Simulation summary

Compound	Space group	System	Theory	Remark	Result	experiment
CoScBN	P4/nmm	(100) surface, 8.2 Å slab	DFT (r2SCAN)	-	⟨d_NN⟩ 1.768 Å; film thickness (nucleus to nucleus) 6.802 Å; shortest interatomic distance d_min 1.408 Å	-
NiPd3	P4/mmm	neutral palladium-on-nickel antisite defect (Pd_Ni), in the palladium-rich limit, using a cell of 32 atoms	DFT (r2SCAN)	-	formation enthalpy 0.19 eV	-
ZnNb4Ti4	I4/mmm	(100) surface, 14.0 Å slab	DFT (PBEsol)	-	γ_surf 2.29 J m⁻²	-
PbSr3Ge2Se8	C2	-	PET-OMAD-S (machine-learned potential)	-	isotropic shear modulus μ (Hill approximation) 14.84 GPa; VRH Young's modulus 38.31 GPa; highest phonon frequency at q = 0 for the cell used in the calculation 273.6 cm^-1; alloy formation enthalpy from the Ama2 parent compounds Sr2GeSe4 and Pb2GeSe4 -0.748 meV per atom; Poisson's ratio from the Hill-averaged bulk and shear moduli 0.291; v_L (polycrystal) 3.078 km/s	-
ordered Mg0.2Zn0.8Rh	P4/mmm	aluminum substituting for zinc (Al_Zn) (site 2 of 2), 1/16 substitution	HISS	doubtful: the average over energy may be far from the value at the Fermi level itself, and can even change the other way	N(E) within ~0.4 eV of E_F 0.314 states/eV per atom	-
Sb2Se2Te	R3m	sodium substituting for antimony (Na_Sb) (next to 6 Se), 1/14 substitution	DFT (r2SCAN)	-	computed largest E_g near the Fermi energy 0.572 eV; computed occupied-unoccupied gap 0.000 eV	-
TlHBr2	I4/mcm	(100) surface, 14.7 Å slab	hybrid DFT (HSE06)	-	IP 6.62 eV	-
PdPtGe2	Pmn21	-	DFT (r2SCAN)	-	ΔE_f -0.46 eV atom⁻¹	-
α-rhombohedral B	-	substitutional tin dopant (Sn_B) (6-fold site), 1/48 substitution	AM05	doubtful: it includes the strain energy of another functional's geometry	energy of substitution 7.36 eV	-
U2Rh2In	P4/mbm	(100) surface, 11.3 Å film	DFT (LDA)	-	electron work function 3.46 eV	-
CuAgMnSiS4	I-4	-	DD-r²SCANH	-	largest local magnetic moment (spin contribution) 4.501 μ_B	-
EuI2	P21/c	-	DFT (PBEsol)	-	lattice parameter a 7.430 Å; unit cell dimension b 8.106 Å; c-axis length 7.770 Å; mass density 5.820 g/cm^3; ⟨d_NN⟩ 3.227 Å; interaxial angle β in the conventional cell 98.24 degrees	a = 7.64, b = 8.26, c = 7.88 Å (X-ray diffraction, on the paper's own axes), density 5.5 g/cm³ (monoclinic, 298 K)
RuV2	P-3m1	-	DFT (r2SCAN)	-	mean atomic volume 13.2 A^3/atom	-
Ga5Co4Mn	P4/mmm	(110) surface, 5.9 Å slab	hybrid DFT (HSE06)	-	N(E) within ~0.2 eV of E_F 0.199 states/eV per atom; largest local magnetic moment (spin contribution) 4.089 μ_B	-
Cd5Hg3Te8	P-4	neutral Cd vacancy (site 1 of 4), 32-atom cell	DFT (r2SCAN)	-	average outward breathing displacement of the defect's nearest neighbours -0.259 Å; greatest distance moved by any host atom 0.262 Å	-
CuAgHf2	P4mm	(110) surface, 11.7 Å slab	DFT (PBEsol)	-	γ_surf 1.87 J m⁻²	-
Al6MoTi	P4/mmm	neutral aluminum-on-molybdenum antisite defect (Al_Mo), 32-atom host supercell	DFT (LDA)	-	N(E) within ~0.4 eV of E_F 0.373 states/eV per atom	-
Ni14FeMn	P4/mmm	neutral manganese-on-nickel antisite defect (Mn_Ni) (site 2 of 5), 32-atom host supercell	DFT (PBEsol)	-	N(E) within ~0.4 eV of E_F 1.224 states/eV per atom; degree of spin polarisation around E_F -36.87 %; total spin moment per cell 31.41 μ_B; largest local magnetic moment (spin contribution) 3.098 μ_B	-
Zn5AgSc4	P4/mmm	-	MACE-MPA-0 (machine-learned potential)	-	ΔE_f -0.31 eV atom⁻¹	-
Nb5Ba2O9	P4/mmm	calcium substituting for barium (Ca_Ba), 1/4 substitution	SOGGA	-	N(E) within ~0.4 eV of E_F 0.198 states/eV per atom	-
NiCo3Mo2Si6	Pm	-	DFT (r2SCAN)	-	mass density 6.157 g/cm^3; ⟨d_NN⟩ 2.326 Å; lattice parameter a 6.599 Å; unit cell dimension b 3.811 Å; c-axis length 6.759 Å; interaxial angle β in the conventional cell 109.0 degrees	-
MoSc6As2	P-62m	-	PET-OMAD-S (machine-learned potential)	-	lowest zone-center optical phonon frequency (negative if imaginary) 87.43 cm^-1	-
Pt3Ge2	Cmcm	tantalum substituting for germanium (Ta_Ge) (7-fold site), 1/12 substitution	DFT (r2SCAN)	-	energy of substitution 0.40 eV	-
ordered LaTe0.75S0.25	R-3m	(11-20) surface, 10.9 Å slab	PET-OMat-S (machine-learned potential)	-	γ_surf 0.70 J m⁻²	-